DFT results

## NaInO2 (space group R-3m), ε_[1-100] = -0.8%, uniaxial
r2SCAN0 results
computed lowest direct band-gap energy E_dir: 4.803 eV
expt.: unstrained NaInO2 (R-3m): band gap 3.85 eV (powder, diffuse reflectance)